DFT results

| compound | symmetry | system | functional | remark | highest-frequency Γ mode without LO–TO splitting [1/cm] | measured |
|---|---|---|---|---|---|---|
| Ba2Zr2Se3Te3 | P-6m2 | - | MACE-MPA-0 (machine-learned potential) | without LO-TO splitting | 215 | - |
| Sc2YN3 | I4/mmm, No. 139 | lattice parameters set to Sc2InN3 values | PET-MAD-S 1.6 (machine-learned potential) | without LO-TO splitting | 619 | - |
| CdHgSeTe | P3m1, No. 156 | ε_[0001] = -1%, uniaxial | PBEsol | without LO-TO splitting | 163 | - |
| CeCuSiH | P-3m1, No. 164 | - | SevenNet-l3i5+D3(BJ) (machine-learned potential) | without LO-TO splitting | 1290 | - |
| NbRu2 | Fd-3m, No. 227 | - | PBEsol | without LO-TO splitting | 311 | - |
| TiGeC2 | P63mc, No. 186 | - | LDA | without LO-TO splitting | 767 | - |
| cadmium sulfide (CdS) | P63mc, No. 186 | - | r²SCAN | without LO-TO splitting | 297 | CdS (F-43m): highest zone-centre phonon = 246 cm⁻¹ (film, 4.1 nm, 100 K, in situ resonant Raman) |
| GaSc4N5 | I4/m | on the lattice of InSc4N5 | PET-OMat-S (machine-learned potential) | without LO-TO splitting | 514 | - |
| Sn4SeTe3 | P4/mmm, No. 123 | (001) plane strained biaxially by -4.5% | PET-OMat-S (machine-learned potential) | without LO-TO splitting | 105 | - |
| GaB3N2As2 | R3m | - | PET-OMat-S (machine-learned potential) | without LO-TO splitting | 926 | - |
| Li2Ca2AsSb | P4mm, No. 99 | - | PBE | without LO-TO splitting | 347 | - |
| rock salt sodium bromide | - | - | r2SCAN+rVV10 | doubtful; without LO-TO splitting | 146 | NaBr (Fm-3m): highest zone-centre phonon = 135 cm⁻¹ (film, far-infrared transmission) |
| Cd2Hg2S3Se | Pmm2, No. 25 | - | PET-MAD-S 1.6+D3(BJ) (machine-learned potential) | without LO-TO splitting | 274 | - |
| BiSbTe3 | Pnma | - | MACE-MPA-0 (machine-learned potential) | doubtful: it relaxed to a cell whose proportions differ from the given one's by over 8%; without LO-TO splitting | 158 | BiSbTe3 (alloy, R-3m): highest zone-centre phonon = 155.5 cm⁻¹ (Raman) |
| GeSi3 | P3m1 | +1.6% uniaxial strain along [0001] | MACE-MPA-0 (machine-learned potential) | without LO-TO splitting | 397 | Si0.75Ge0.25 (diamond-type random alloy, Fd-3m): highest zone-centre phonon = 502 cm⁻¹ (film, 300 K, Raman scattering) |
| SnSi3C4 | Amm2, No. 38 | ε_[100] = +1.6%, uniaxial | GFN1-xTB (tight binding) | without LO-TO splitting | 809 | - |
| 2H-silicon | - | -2.25% biaxial (0001) strain at constant perpendicular cell length | modified Tersoff (force field) | without LO-TO splitting | 650 | unstrained Si (4-layer polytype, P63/mmc): highest zone-centre phonon = 516 cm⁻¹ (powder, Raman at room temperature) |
| c-boron phosphide | - | - | PBE+D4 | without LO-TO splitting | 823 | highest zone-centre phonon = 794 cm⁻¹ (zinc blende, 300 K, Raman scattering) |
| Li2InGaO4 | P-6m2, No. 187 | - | PBE | without LO-TO splitting | 909 | - |
| TaWSSe3 | P3m1, No. 156 | - | PBE+D3(BJ) | without LO-TO splitting | 398 | - |
| paraguanajuatite (bismuth selenide) | - | - | LDA | without LO-TO splitting | 183 | highest zone-centre phonon = 178 cm⁻¹ (at 4 K, by Raman scattering, on a single crystal) |
| tetragonal bismuth oxybromide | - | ε_[100] = +1.5%, uniaxial | rev-vdW-DF2 | without LO-TO splitting | 445 | - |
| 3R-molybdenum diselenide | R3m, No. 160 | (0001) plane strained biaxially by +0.75% | rev-vdW-DF2 | without LO-TO splitting | 336 | MoSe2 (bilayer, P63/mmc): highest zone-centre phonon = 354 cm⁻¹ (few layers, 2 layers, 4 K, near-resonant Raman) |
| GeZr3O8 | I4/mmm, No. 139 | - | PBE | without LO-TO splitting | 657 | - |